First-principles data

Cd2Si2BiAs3 (C2); HSE; cell volume per atom: 26.1 Å³ per atom
3R-LiTiS2 (R-3m, #166); r2SCAN+rVV10; cell volume per atom: 16.0 Å³ per atom; vs lab value: LiTiS2 (P-3m1): volume 16.03 Å³/atom (diffraction)
CsSb2F7 (C2/c, #15); r²SCAN; cell volume per atom: 18.3 Å³ per atom; vs lab value: volume 18.58 Å³/atom (diffraction)
cuspidine-type La4Ga2O9; r2SCANh; cell volume per atom: 16.3 Å³ per atom; vs lab value: volume 16.34 Å³/atom (diffraction)